At the HSE06@PBE level, Tl3Br2I in P-6m2 shows a calculated largest eigenvalue gap in the neighborhood of the Fermi level of 2.186 eV and a calculated HOMO-LUMO gap of 2.186 eV. At the DFT-PBEsol level, a P atom occupying an As lattice site (PAs) (site 2 of 5) in In3Al2As5 in Cm (1 in 15) shows a calculated largest eigenvalue gap in the neighborhood of the Fermi level of 0.479 eV and a calculated HOMO-LUMO gap of 0.479 eV. At the DFT-PBEsol level, a Mg atom occupying an As lattice site (MgAs) in K2As2SnS6 in P-3 (1 in 6) shows a calculated largest eigenvalue gap in the neighborhood of the Fermi level of 1.231 eV and a calculated HOMO-LUMO gap of 0.000 eV. When K2As2SnS6 (P-3) is measured, the optical gap is 1.89 eV (at an unstated temperature, by diffuse reflectance, on a powder). At the r2SCAN0 level, Cd2HgZn2S5 in R3m shows a calculated largest eigenvalue gap in the neighborhood of the Fermi level of 2.428 eV and a calculated HOMO-LUMO gap of 2.428 eV. According to DFT-HSE06, a Bi atom occupying a Ge lattice site (BiGe) (site 2 of 2) in Ge5SiN8 in I-4 (10% Bi) has a calculated largest eigenvalue gap in the neighborhood of the Fermi level of 0.677 eV, a calculated HOMO-LUMO gap of 0.426 eV, a total spin magnetic moment of the cell of 0.995 μ_B and a highest spin moment of any atom of 0.152 μ_B. According to DFT-PBE, neutral interstitial Mg (Mg(i)) in Mg2Zn2S3Se in P3m1 (32-atom cell) has a calculated largest eigenvalue gap in the neighborhood of the Fermi level of 0.789 eV and a calculated HOMO-LUMO gap of 0.789 eV. According to DFT (LDA), C substituting for N (site 3 of 8) in Ge2Sn3SiN8 in Pm (12.5% C) (remark: doubtful) has a calculated largest eigenvalue gap in the neighborhood of the Fermi level of 0.372 eV. At the WC level, InGa4AlP6 in P3m1 shows a calculated largest eigenvalue gap in the neighborhood of the Fermi level of 0.823 eV and a calculated HOMO-LUMO gap of 0.823 eV. At the HSE06@PBE level, a neutral Ta-on-Nb antisite defect (TaNb) in TaNbO5 in Pmm2 (28-atom cell) shows a calculated largest eigenvalue gap in the neighborhood of the Fermi level of 4.038 eV and a calculated HOMO-LUMO gap of 4.038 eV. According to SCAN, rock-salt PbSe in Fm-3m has a calculated largest eigenvalue gap in the neighborhood of the Fermi level of 0.610 eV and a calculated HOMO-LUMO gap of 0.610 eV. Experimentally, PbSe (Fm-3m) has a band gap of 0.26 eV (rocksalt, direct). According to DFT-PBE, Li2AgAl3O6 in C2/m has a calculated largest eigenvalue gap in the neighborhood of the Fermi level of 2.422 eV and a calculated HOMO-LUMO gap of 2.422 eV. At the DFT-r2SCAN level, the neutral Cd vacancy (VCd) in Cd2HgTe3 in I-4m2 (30-atom cell) shows a calculated largest eigenvalue gap in the neighborhood of the Fermi level of 0.693 eV and a calculated HOMO-LUMO gap of 0.000 eV. According to DFT-HSE06, InGaAs2 in P3m1 has a calculated largest eigenvalue gap in the neighborhood of the Fermi level of 0.301 eV and a calculated HOMO-LUMO gap of 0.301 eV. Experiment gives Ga0.5In0.5As (alloy, F-43m) a band gap of 0.72 eV (polycrystal, 300 K, direct, n = 5e16 to 2.5e18 cm-3, photoconductivity). According to DFT-r2SCAN, a Co atom occupying an Al lattice site (CoAl) in Mg2GaAl3O8 in R-3m (1 in 6) has a calculated largest eigenvalue gap in the neighborhood of the Fermi level of 2.439 eV and a calculated HOMO-LUMO gap of 2.439 eV. According to HSE06@PBE, Ge3SiO8 in C2/m has a calculated largest eigenvalue gap in the neighborhood of the Fermi level of 4.163 eV and a calculated HOMO-LUMO gap of 4.163 eV. According to DFT-PBEsol, an As atom occupying an O lattice site (AsO) (site 1 of 3) in tantalum pentoxide in Pbam (1 in 20) has a calculated largest eigenvalue gap in the neighborhood of the Fermi level of 0.838 eV and a calculated HOMO-LUMO gap of 0.838 eV. Experiment gives undoped Ta2O5 (orthorhombic) a band gap of 4.1 eV. At the DFT-PBE level, the neutral O vacancy (VO) in MgNiO2 in R-3m (28-atom cell) shows a calculated largest eigenvalue gap in the neighborhood of the Fermi level of 0.540 eV and a calculated HOMO-LUMO gap of 0.000 eV. At the HSE06@PBE level, HfZrGe2O8 in I-4 shows a calculated largest eigenvalue gap in the neighborhood of the Fermi level of 6.246 eV and a calculated HOMO-LUMO gap of 6.246 eV. According to DFT-PBEsol, a neutral Ga vacancy in InGaAl2O6 in R3 (40-atom cell) has a calculated largest eigenvalue gap in the neighborhood of the Fermi level of 2.891 eV and a calculated HOMO-LUMO gap of 0.000 eV. According to DFT-HSE06, a neutral Ba vacancy in cubic BaZrO3 in Pm-3m (40-atom cell) (remark: doubtful: the moment doesn't fit the electron count, so bands are partly filled on this k-mesh) has a calculated largest eigenvalue gap in the neighborhood of the Fermi level of 4.747 eV, a calculated HOMO-LUMO gap of 0.000 eV, a total spin magnetic moment of the cell of 1 μ_B and a highest spin moment of any atom of 0.059 μ_B. Experimentally, undoped BaZrO3 (cubic perovskite, Pm-3m) has a band gap of 4.8 eV (powder, UV-visible spectroscopy). At the DFT-PBEsol level, Si at a substitutional site (SiC) in cubic diamond (carbon) (1 in 32) shows a calculated largest eigenvalue gap in the neighborhood of the Fermi level of 3.593 eV and a calculated HOMO-LUMO gap of 3.593 eV. When undoped C (diamond II, Fd-3m) is measured, the band gap is 5.47 eV. According to DFT-HSE06, ScInN2 in R-3m has a calculated largest eigenvalue gap in the neighborhood of the Fermi level of 3.061 eV and a calculated HOMO-LUMO gap of 3.061 eV. At the LAK level, Mg4ZnO5 in C2/m shows a calculated largest eigenvalue gap in the neighborhood of the Fermi level of 4.570 eV and a calculated HOMO-LUMO gap of 4.570 eV. At the DFT-PBE level, a Na atom occupying a Sr lattice site (NaSr) in SrCaTi2O6 in I-42m (1 in 4) shows a calculated largest eigenvalue gap in the neighborhood of the Fermi level of 2.201 eV and a calculated HOMO-LUMO gap of 0.000 eV.